DFT results

β-sodium ferrite | optB86b-vdW | volume per atom 13 A^3/atom [observed: volume 13.60 Å³/atom (diffraction)]
terbium iron garnet (Tb₃Fe₅O₁₂) (Ia3̄d, no. 230) | r²SCANh (remark: 4f levels left out) | computed direct band gap 2.85 eV
Al₂Li₃ (R3̄m, no. 166) | PBE0 | volume per atom 16 A^3/atom
A15 Nb3Ge (Pm-3n) | vdW-DF-cx | net magnetic moment μ 0.0 μB per atom
wurtzite zinc sulfide (P6₃mc, no. 186) | r²SCAN0 | ΔHf -1.1 eV/atom [observed: ZnS (zinc blende, F-43m): formation enthalpy -203 kJ/mol (298 K)]
perovskite barium stannate, at the r2SCAN geometry | HSE06 | computed bandgap energy 2.5 eV [observed: band gap 3.1 eV (perovskite)]
rubidium iron molybdate (RbFeMo₂O₈) (P3̄m1, no. 164) | RPBE (remark: in its own antiferromagnetic order) | net magnetic moment μ 0.0 μB per atom
Bi₂Cl₃Cs₃I₆ (P3̄m1, no. 164), geometry optimized at the r²SCAN+rVV10 level | evGW0 | computed direct band gap 3.72 eV [observed: band gap 2.07 eV]